DFT results

[PBE] Nb2C in Fd-3m, no. 227 (remark: doubtful: the cell is unstable against strain in DFT): C11 = 165.5 GPa, C12 = 229.5 GPa, C44 = 63.48 GPa
[EAM (force field)] Ag in R-3m, no. 166: mean atomic volume = 17.2 Å3/atom; vs experiment: Ag (Fm-3m): volume 17.06 Å³/atom (diffraction)
[PET-MAD-S 1.6 (machine-learned potential)] WTi3Si4 in Pmm2, -1% biaxial strain in the (001) plane: mean atomic volume = 14.6 Å3/atom
[PBEsol] FePt2Ni5 in P4/mmm: DOS within ~0.2 eV of EF = 1.274 states/eV per atom, spin polarization around the Fermi energy = -56.12 %, highest spin moment of any atom = 2.890 Bohr magnetons
[SCAN] AgGaO2 in I-42d, no. 122: computed min. direct gap = 0.302 eV; vs experiment: AgGaO2 (β, Pna21): band gap 2.1 eV
[r2SCAN] ordered In0.75Al0.25N in Pm, no. 6: mean atomic volume = 14.2 Å3/atom
[PET-OMat-S (machine-learned potential)] PbSiGe2 in P3m1, no. 156, constrained to the SnSiGe2 lattice (remark: without LO-TO splitting): maximum zone-center phonon frequency (no LO-TO splitting) = 374 cm^-1
[SevenNet-l3i5 (machine-learned potential)] MgZnGe2O6 in R3: C44 = 47.17 GPa, Poisson's ratio from the Hill-averaged bulk and shear moduli = 0.309, isotropic aggregate VP = 6.886 km s⁻¹, polycrystalline shear wave velocity = 3.622 km s⁻¹, Debye temperature derived from elastic moduli = 555.6 K
[PBE] Pt4AlTlP3I3 in P3m1, no. 156, uniaxial [0001] strain of -1.5% (remark: doubtful: it relaxed to a cell whose proportions differ from the given one's by over 8%): mean atomic volume = 23.8 Å3/atom
[PBE0@PBE] MgZnO2 in R-3m: computed min. direct gap = 5.250 eV; vs experiment: MgZnO2 (alloy, P63mc): band gap 4.5 eV (film)
[PBEsol] BaSrZr2O6 in Amm2, no. 38, +3% biaxial strain parallel to (100), zero out-of-plane strain: computed energy gap = 3.28 eV
[PBE] In3GaP3As in R3m, no. 160, -1% biaxial strain parallel to (0001): mean atomic volume = 25.6 Å3/atom
[r2SCAN] lithium niobate-type ZnGeO3: mh* (harmonic average over directions) = 2.459 mₑ
[PBEsol] Fe5Co3Ni2 in P4/mmm, no. 123: calculated density = 8.658 g/cm³, mean nearest-neighbor separation = 2.427 Å, lattice parameter along the a axis = 2.680 Å, c-axis length = 15.31 Å, average Ni-site bond length (12 nearest neighbors) = 2.543 Å
[PBE] ordered Ta0.5Nb0.5N in P-6, no. 174, -2.4% biaxial strain parallel to (0001), zero out-of-plane strain: DOS within ~0.4 eV of EF = 0.119 states/eV per atom
[r2SCAN] AgCu2Sn in Pm: DOS within ~0.2 eV of EF = 0.231 states/eV per atom
[SevenNet-0 (machine-learned potential)] TiVCu3In3 in P4mm, no. 99 (remark: doubtful: it relaxed to a cell whose proportions differ from the given one's by over 8%): C44 = 16.96 GPa, Poisson's ratio from the Hill-averaged bulk and shear moduli = 0.405, isotropic aggregate VP = 3.863 km s⁻¹, polycrystalline shear wave velocity = 1.546 km s⁻¹, Debye temperature derived from elastic moduli = 204.8 K
[vdW-DF2] WMoO2S2 in P-6m2, at 2 GPa: DOS within ~0.2 eV of EF = 0.169 states/eV per atom
[HSEsol] ordered HfS1.75Se0.25 in R3m, no. 160: computed energy gap = 1.22 eV
[PET-MAD-S 1.6 (machine-learned potential)] wurtzite InAs, applied [1-100]–[11-20] shear of +0.75%: E_strain = 0.093 meV/atom, τ = 0.170 GPa
[PBE+D3(BJ)] WReSe4 in P-6m2, no. 187: net magnetic moment μ = 0.06 μB per atom
[MACE-MPA-0 (machine-learned potential)] Rb2NiTe2 in Immm, no. 71, uniaxial [010] strain of -2%: mean atomic volume = 34.5 Å3/atom
[PBE+D3(BJ)] Hf3V2Se8Te2 in P3m1, +0.75% uniaxial strain along [1-100]: lattice parameter along the a axis = 3.643 Å, c-axis length = 30.05 Å, calculated density = 7.364 g/cm³, mean nearest-neighbor separation = 2.626 Å, minimum first-shell distance around V = 2.532 Å, d_max from V to its first coordination shell = 2.551 Å
[PET-OMat-S (machine-learned potential)] Ge3S2Se in P-3m1, no. 164: C44 = 52.32 GPa, Poisson's ratio from the Hill-averaged bulk and shear moduli = 0.254, isotropic aggregate VP = 4.657 km s⁻¹, polycrystalline shear wave velocity = 2.675 km s⁻¹, Debye temperature derived from elastic moduli = 320.8 K
[PBEsol] Ga5P2AsSb2 in Cm, -4.5% uniaxial strain along [001], other dimensions held (remark: doubtful: the gap is so narrow that the bands may be inverted): conduction-band effective mass = 0.16 mₑ
[HSE06] Pb2SnTiO6 in R3m, no. 160, +2% biaxial strain parallel to (0001), zero out-of-plane strain: computed energy gap = 3.80 eV
[Stillinger-Weber (force field)] Cd2ZnS2Se in P3m1, +3.6% uniaxial strain along [11-20], other dimensions held: E_strain = 11.47 meV/atom, uniaxial stress (+ tensile, − compressive) = 4.094 GPa
[PBE+D3(BJ)] Ga3AlN3As in P3m1, no. 156: DOS within ~0.4 eV of EF = 0.136 states/eV per atom
[revPBE+D3(BJ)-ATM] layered hexagonal ScN, uniaxial [0001] strain of -3%: E_strain = 14.09 meV/atom, uniaxial stress (+ tensile, − compressive) = -12.02 GPa
[r2SCAN] Ge6SeTe5 in Cm, no. 8, +2% biaxial strain parallel to (001): lattice parameter along the a axis = 7.892 Å, unit-cell edge length b = 4.234 Å, c-axis length = 20.09 Å, calculated density = 5.710 g/cm³, mean nearest-neighbor separation = 2.744 Å, minimum first-shell distance around Ge = 2.572 Å
[PBE+D3(BJ)] Al2SeS in P-6m2: K0 = 34 GPa
[EAM (force field)] L10 NiCu in P4/mmm: mean atomic volume = 11.6 Å3/atom